Simulation summary

According to hybrid DFT (HSE06), stannite-type Cu<sub>2</sub>CdSiTe<sub>4</sub> (biaxially strained by -1.2% in the (110) plane) has a length of lattice vector a of 6.151 angstrom, a length of lattice vector c of 11.76 angstrom, a mass density of 5.808 g/cm3, a mean nearest-neighbor separation of 2.577 angstrom, a shortest bond length from Cd to its first coordination sphere of 2.827 angstrom and a longest Cd–neighbour distance in the first coordination sphere of 2.845 angstrom. In the lab, unstrained Cu2CdSiTe4 (tetragonal, I-42m) shows a = 6.073 Å and a density of 5.8811 g/cm³ (calculated from X-ray cell). At the HSE06+D3 level, F (space group #64) (at 8 gigapascals) shows a length of lattice vector a of 4.493 angstrom, a lattice parameter b of 3.038 angstrom, a length of lattice vector c of 6.213 angstrom, a mass density of 2.977 g/cm3, a mean nearest-neighbor separation of 1.385 angstrom and a shortest bond length from F to its first coordination sphere of 1.385 angstrom. Measurements on F2 (solid) at ambient pressure find a density of 1.9 g/cm³. At the r2SCAN+D3(BJ) level, W2N3 (space group P63/mmc) (at 6 GPa) shows a length of lattice vector a of 2.872 angstrom, a length of lattice vector c of 14.83 angstrom, a mass density of 12.85 g/cm3, a mean nearest-neighbor separation of 2.036 angstrom, a shortest bond length from W to its first coordination sphere of 1.995 angstrom and a longest W–neighbour distance in the first coordination sphere of 2.203 angstrom. As measured, W2N3 (P63/mmc) at ambient pressure has a = 2.89, c = 15.286 Å. At the DFT (r2SCAN) level, Pd6BiAs (space group R-3m) (+1.5% uniaxial strain along [0001]) shows a length of lattice vector a of 4.522 angstrom, a length of lattice vector c of 22.36 angstrom, a mass density of 11.61 g/cm3, a mean nearest-neighbor separation of 2.641 angstrom, a shortest bond length from As to its first coordination sphere of 2.506 angstrom and a longest As–neighbour distance in the first coordination sphere of 2.708 angstrom. According to DFT (r2SCAN), Ru<sub>3</sub>GaGe<sub>2</sub> (space group #191) (P6/mmm-ordered, unlike-pair fraction 60%) has a length of lattice vector a of 5.403 angstrom, a length of lattice vector c of 3.927 angstrom, a mass density of 8.666 g/cm3 and a mean nearest-neighbor separation of 2.540 angstrom. At the DFT (r2SCAN) level, MgBiF6 (space group R-3m) (at 8 GPa) shows a length of lattice vector a of 6.570 angstrom, a mass density of 6.094 g/cm3, a mean nearest-neighbor separation of 2.138 angstrom and a ⟨d⟩ from the Mg site to its 12 NNs of 2.530 angstrom. According to DFT (PBEsol), IrAuF<sub>6</sub> (space group #148) has a length of lattice vector a of 5.118 angstrom, a length of lattice vector c of 14.98 angstrom, a mass density of 7.376 g/cm3 and a mean nearest-neighbor separation of 1.972 angstrom. According to r2SCAN+D3(BJ), In3Te4 (space group R-3m) (+1.5% uniaxial strain along [0001]) has a length of lattice vector a of 4.261 angstrom, a length of lattice vector c of 41.87 angstrom, a mass density of 6.470 g/cm3, a mean nearest-neighbor separation of 2.933 angstrom, a shortest bond length from In to its first coordination sphere of 2.863 angstrom and a longest In–neighbour distance in the first coordination sphere of 3.214 angstrom. In the lab, unstrained In3Te4 (hR7, R-3m) shows a = 4.27, c = 40.9 Å. At the DFT (PBEsol) level, BiSb (space group #160) shows a length of lattice vector a of 4.431 angstrom, a length of lattice vector c of 11.36 angstrom, a mass density of 8.530 g/cm3 and a mean nearest-neighbor separation of 3.009 angstrom. As measured, BiSb (R-3m) has a density of 8.392 g/cm³ (284.15 K, specific gravity of Bi-Sb alloy). According to r2SCAN+D3(BJ), C<sub>2</sub>I<sub>4</sub>O<sub>2</sub>Pt<sub>2</sub> (space group #15) (biaxially strained by -2.25% in the (001) plane) has a length of lattice vector a of 10.43 angstrom, a lattice parameter b of 8.769 angstrom, a length of lattice vector c of 13.30 angstrom, a mass density of 5.576 g/cm3, a mean nearest-neighbor separation of 1.879 angstrom and a shortest bond length from Pt to its first coordination sphere of 1.845 angstrom. According to DFT (PBEsol), BaEuAg2Cu2Ge4 (space group C222) (+2% uniaxial strain along [001]) has a length of lattice vector a of 6.101 angstrom, a lattice parameter b of 10.36 angstrom, a length of lattice vector c of 6.291 angstrom, a mass density of 7.709 g/cm3, a mean nearest-neighbor separation of 2.686 angstrom and a shortest bond length from Ge to its first coordination sphere of 2.485 angstrom. According to r2SCAN+rVV10, PbGe<sub>3</sub>Se<sub>6</sub> (space group #6) has a length of lattice vector a of 6.483 angstrom, a lattice parameter b of 3.731 angstrom, a length of lattice vector c of 10.28 angstrom, a mass density of 6.132 g/cm3, a mean nearest-neighbor separation of 2.580 angstrom and a conventional unit cell angle β of 101.7 degrees. According to DFT (r2SCAN), AlMo<sub>5</sub> (space group #65) (biaxially strained by +1.5% in the (010) plane) has a length of lattice vector a of 4.494 angstrom, a lattice parameter b of 9.270 angstrom, a length of lattice vector c of 4.525 angstrom, a mass density of 8.927 g/cm3, a mean nearest-neighbor separation of 2.692 angstrom and a shortest bond length from Mo to its first coordination sphere of 2.643 angstrom. At the DFT (r2SCAN) level, BaAgAlF<sub>6</sub> (space group #149) (at 3 gigapascals) shows a length of lattice vector a of 5.701 angstrom, a length of lattice vector c of 4.909 angstrom, a mass density of 4.641 g/cm3, a mean nearest-neighbor separation of 1.954 angstrom, a shortest bond length from F to its first coordination sphere of 1.805 angstrom and a longest F–neighbour distance in the first coordination sphere of 1.805 angstrom. At the PBE+U level, TlFeSi<sub>3</sub>O<sub>8</sub> (space group #2) shows a length of lattice vector a of 7.505 angstrom, a lattice parameter b of 7.799 angstrom and a length of lattice vector c of 8.299 angstrom. At the DFT (r2SCAN) level, Hf<sub>4</sub>Pt<sub>2</sub>In<sub>5</sub> (space group #10) (biaxially strained by -0.75% in the (001) plane) shows a length of lattice vector a of 7.500 angstrom, a lattice parameter b of 3.280 angstrom, a length of lattice vector c of 9.333 angstrom, a mass density of 12.17 g/cm3, a mean nearest-neighbor separation of 2.804 angstrom and a shortest bond length from In to its first coordination sphere of 2.848 angstrom. According to DFT (PBEsol), Ta<sub>2</sub>RuCo (space group #123) (at 8 gigapascals) has a length of lattice vector a of 3.038 angstrom, a length of lattice vector c of 6.198 angstrom, a mass density of 15.15 g/cm3, a mean nearest-neighbor separation of 2.626 angstrom, a shortest bond length from Ru to its first coordination sphere of 2.697 angstrom and a longest Ru–neighbour distance in the first coordination sphere of 3.099 angstrom. According to DFT (r2SCAN), CsMg<sub>2</sub>Cu<sub>2</sub>As<sub>3</sub> (space group #47) (at 0.5 gigapascals) has a length of lattice vector a of 3.934 angstrom, a lattice parameter b of 4.341 angstrom, a length of lattice vector c of 10.84 angstrom, a mass density of 4.786 g/cm3, a mean nearest-neighbor separation of 2.678 angstrom and a shortest bond length from Mg to its first coordination sphere of 2.552 angstrom. At the DFT (PBEsol) level, Ba<sub>2</sub>InBi<sub>5</sub> (space group #107) shows a length of lattice vector a of 7.080 angstrom, a length of lattice vector c of 10.31 angstrom, a mass density of 9.219 g/cm3, a mean nearest-neighbor separation of 3.400 angstrom, a shortest bond length from Ba to its first coordination sphere of 3.541 angstrom and a longest Ba–neighbour distance in the first coordination sphere of 3.601 angstrom. At the DFT (r2SCAN) level, BaPtN (space group #131) shows a length of lattice vector a of 3.862 angstrom, a length of lattice vector c of 8.434 angstrom, a mass density of 9.148 g/cm3 and a mean nearest-neighbor separation of 2.240 angstrom. At the r2SCAN+rVV10 level, NiSb<sub>4</sub>Te<sub>7</sub> (space group #164) (at 8 gigapascals) shows a length of lattice vector a of 4.000 angstrom, a length of lattice vector c of 22.45 angstrom, a mass density of 7.680 g/cm3, a mean nearest-neighbor separation of 2.863 angstrom, a shortest bond length from Te to its first coordination sphere of 2.637 angstrom and a longest Te–neighbour distance in the first coordination sphere of 3.047 angstrom. According to DFT (r2SCAN), CsIO3 (space group R3m) has a length of lattice vector a of 6.619 angstrom, a length of lattice vector c of 8.088 angstrom and a mass density of 4.996 g/cm3. When it is measured, a = 6.605, c = 8.087 Å (296 K, diffraction). When CsIO3 (phase not stated) is measured, the density is 4.85 g/cm³ (298 K). According to DFT (r2SCAN), CrCo (space group #62) (at 5 gigapascals) has a length of lattice vector a of 4.270 angstrom, a lattice parameter b of 3.935 angstrom, a length of lattice vector c of 4.935 angstrom, a mass density of 8.887 g/cm3, a mean nearest-neighbor separation of 2.401 angstrom and a shortest bond length from Cr to its first coordination sphere of 2.401 angstrom. At the hybrid DFT (HSE06) level, Ba<sub>2</sub>SrV<sub>2</sub>O<sub>8</sub> (space group #166) shows a length of lattice vector a of 5.766 angstrom, a length of lattice vector c of 20.95 angstrom, a mass density of 4.890 g/cm3 and a mean nearest-neighbor separation of 1.898 angstrom.